With MS1, we obtain for cubic As₃B₄P (space group P4̄3m, No. 215) an atomic volume of 13.2 Å³/atom. Calculations on rutile O₂Sn (space group P4₂/mnm, No. 136) ((100) biaxial strain, ε = +1.5%) with HISS yield an atomic volume of 11.9 Å³/atom. In experiments on unstrained O2Sn (P42/mnm), the volume is 11.91 Å³/atom (diffraction). Calculations on tetragonal Cs₃RbTe₂ (space group P4̄m2, No. 115) ((001) biaxial strain, ε = -0.75%) with DFT-HSE06 yield an atomic volume of 57.6 Å³/atom. Calculations on orthorhombic AsNb₃P₃Ta (space group Pmm2, No. 25) with OFR2 yield an atomic volume of 16.1 Å³/atom. Calculations on hexagonal MgRh₅ (space group P6̄2m, No. 189) with SevenNet-l3i5 (machine-learned potential) yield an atomic volume of 14.5 Å³/atom. With HSE06+D3(BJ), we obtain for Nb3WS8 (space group C2/m) an atomic volume of 17.3 Å³/atom. With DFT-HSE06, we obtain for monoclinic Pb₄S₃Te (space group C2/m, No. 12) an atomic volume of 28.4 Å³/atom. With PET-MAD-S 1.6 (machine-learned potential), we obtain for orthorhombic Ge₂Pb₅Si₃ (space group Imm2, No. 44) (remark: doubtful: it relaxed to a cell whose proportions differ from the given one's by over 8%) an atomic volume of 30.4 Å³/atom. Calculations on trigonal Se (space group P3₁21, No. 152) (+1% uniaxial deformation along [0001]) with DFT (LDA) (remark: doubtful: it relaxed to a cell whose proportions differ from the given one's by over 8%) yield an atomic volume of 23.0 Å³/atom. Measurements on unstrained Se (P3121) find a volume of 26.10 Å³/atom (diffraction). Calculations on InAlGa2TeSe3 (space group Cm) with r²SCAN+D3(BJ) yield an atomic volume of 27.6 Å³/atom. Calculations on cubic AlIrPdZr (space group F4̄3m, No. 216) with DFT (LDA) yield an atomic volume of 15.6 Å³/atom. With DFT-PBEsol, we obtain for rhombohedral F₂Lu₂OSe (space group R3̄m, No. 166) ((112̄0) biaxial strain, ε = -2%) an atomic volume of 14.2 Å³/atom. With PET-MAD-S 1.6 (machine-learned potential), we obtain for orthorhombic Pd₂Ti (space group Fmmm, No. 69) an atomic volume of 15.2 Å³/atom. Calculations on monoclinic AlGa₃N₂P₂ (space group Cm, No. 8) (+0.75% uniaxial deformation along [010]) with DFT-HSE06 yield an atomic volume of 15.3 Å³/atom. With DFT-PBEsol, we obtain for monoclinic AgCoMg₂Zn₂ (space group C2/m, No. 12) an atomic volume of 15.4 Å³/atom. Calculations on tetragonal O₄SiSn (space group I4̄, No. 82) with LDA+U yield an atomic volume of 15.9 Å³/atom. Calculations on monoclinic AgPt₄ (space group C2/m, No. 12) with DFT-PBEsol yield an atomic volume of 15.3 Å³/atom. With DFT (LDA), we obtain for YRhPtPd (space group Pmmm) an atomic volume of 16.0 Å³/atom. With optPBE-vdW, we obtain for rhombohedral CdMnSe₂ (space group R3̄m, No. 166) an atomic volume of 23.6 Å³/atom. Calculations on rhombohedral F₆IK (space group R3̄, No. 148) with r²SCAN+D4 yield an atomic volume of 15.3 Å³/atom. With PBEsol+D3(BJ), we obtain for monoclinic SSb₄SeTe₄ (space group Cm, No. 8) an atomic volume of 27.9 Å³/atom. With DFT-r2SCAN, we obtain for tetragonal GaLaNY₂ (space group P4/mmm, No. 123) an atomic volume of 23.0 Å³/atom. With DFT-HSE06, we obtain for monoclinic Ag₂Ga₂STe₃ (space group C2, No. 5) (at 4.5 gigapascals) an atomic volume of 26.1 Å³/atom. Calculations on orthorhombic Al₃As₄In (space group Amm2, No. 38) with vdW-DF-cx yield an atomic volume of 24.3 Å³/atom.